Calculated properties

1. samarium bismuth oxide SmBi3O6 (R3): r2SCAN average volume per atom 16.2 Å³ per atom
2. rubidium tin iodide Rb6SnI8 (R-3): r2SCAN+rVV10 magnetic moment per atom 0.00 μB/atom
3. 2H-silicon carbide (P63mc), carriers: both: a thermal average over PBEsol's bands (fitted to HSE06's) electron conductivity effective mass (HSE06) 0.345 mₑ
4. titanium dioxide (C2/m): r2SCAN ρ 3.50 g/cm3, energy above the convex hull of competing phases 38 meV per atom, cohesive energy per atom 6.74 eV per atom; vs measured: TiO2 (rutile, P42/mnm): cohesive energy 6.5805 eV per atom (0 K); TiO2 (tetragonal): density 4.26 g/cm³ (colourless tetragonal form)
5. Y2Sc2Te3Se2S2 (P2/m), (100) surface: r2SCAN surface energy per unit area 0.36 J/m2
6. manganese aluminum silicide Mn4Al3Si5 (P4mm), double counting: fixed, bands: r2scan, kelvin: 600: r2SCAN+DMFT at 600 K with a fixed double counting relative change in resistivity for a tenfold reduction in the assumed scattering rate 48 %
7. MgVS2 (R-3m): r2SCAN+rVV10 magnetic moment per atom 0.00 μB/atom
8. YTaOsPtSb2 (Pmn21), (010) surface: r2SCAN surface energy per unit area 1.30 J/m2
9. manganese telluride Mn3Te (P-1): r2SCAN calculated E_gap 0.00 eV
10. Sc3C2O (Immm), ISPIN = 1: r2SCAN ρ 3.97 g/cm3, density of states at the Fermi energy 0.366 per eV per atom
11. Pd6SiSb2 (P-62m), (10-10) surface: r2SCAN surface energy per unit area 0.84 J/m2
12. zinc hafnium selenide ZnHf4Se8 (Pmma): r2SCAN+rVV10 calculated E_gap 0.00 eV
13. InSn2SbO8 (Immm): r2SCAN bulk modulus B 197 GPa
14. iron hafnium telluride FeHfTe (F-43m): r2SCAN average volume per atom 18.2 Å³ per atom
15. NbMnCo2 (Fm-3m): r2SCAN ρ0λ 13.8 10⁻¹⁶ Ω m², resistivity–mean free path product along the most favorable axis 13.8 10⁻¹⁶ Ω m², resistivity times electron mean free path along the axis where the product is largest 13.8 10⁻¹⁶ Ω m², spin polarization of the current (negative for minority spin) 81 %
16. intermetallic Ta2Ru4ZnSn (R-3m), (01-15) surface: r2SCAN work function Φ 4.36 eV
17. tantalum oxyphosphate (Cc): TASK calculated direct–fundamental bandgap difference (TASK) 0.00 eV
18. carbon tetrafluoride (I-43m), element: C, hole: whole: r2SCAN, with a whole hole first inflection point of the C K-edge with a full core hole 296.6 eV, C K-edge first-peak energy with a full core hole 296.9 eV, absorption cross-section at the first C K-edge peak with a full core hole 40.773 Mb, C K-edge XANES main peak position with a full core hole 296.9 eV
19. magnesium beryllium selenide MgBeSe2 (Pna21): r2SCAN+rVV10 average volume per atom 21.2 Å³ per atom
20. Na4InGa3Bi2Sb14 (Pm), (10-1) surface: r2SCAN+rVV10 (remark: may be polar) surface energy per unit area 0.55 J/m2
21. Rb2CaSnTe4 (I-42m): r2SCAN+rVV10 magnetic moment per atom 0.00 μB/atom
22. cesium gallium telluride CsGaTe2 (C2/c): a fit to the RPA's screening (on r2SCAN's bands) inverse screening length 1.11 Å⁻¹
23. tungsten gallium germanide W2Ga4Ge (P4/mbm): r2SCAN+rVV10 middle principal plasma frequency normalised by the highest 0.75, solar absorptance αs (flat surface) 37 %, T_vis (daylight, 10 nm thick film) 29 %, localised surface plasmon Q factor (−ε1/ε2) for 1064 nm light 0.47, reflectivity at 1064 nm 70 %, reflectivity difference ΔR between polarisations at λ = 1064 nm 21 points
24. LiCr(TeO3)2 (I-42d): r2SCAN+U average volume per atom 14.7 Å³ per atom
25. scandium vanadium molybdenum carbide Sc2VMoC4 (R-3m): r2SCAN ρ 5.44 g/cm3, energy above the convex hull of competing phases 43 meV per atom, density of states at the Fermi energy 0.28 per eV per atom
26. Cs4PrDy2BiSeS7 (P3m1): r2SCAN (remark: 4f moments left out) magnetic moment per atom 0.00 μB/atom
27. indium gallium selenide InGa2Se4 (Cc): r2SCAN+rVV10 ρ 5.05 g/cm3, energy above the convex hull of competing phases 30 meV per atom, cohesive energy per atom 3.43 eV per atom
28. ZnGeAsP (Cc), (11-1) surface: r2SCAN surface energy per unit area 0.89 J/m2
29. h-BN (P63/mmc), (0001) surface: r2SCAN+rVV10 surface energy per unit area 0.21 J/m2
30. Mg2SnGeN4 (Pc): r2SCAN modulus of elasticity in shear 78 GPa, E 198 GPa
31. Zr2N (R-3m), (0001) surface: r2SCAN+rVV10 work function Φ 4.67 eV
32. silver arsenate (P-43n): HSE06 calculated E_gap 1.24 eV; vs measured: band gap 1.6 eV (powder)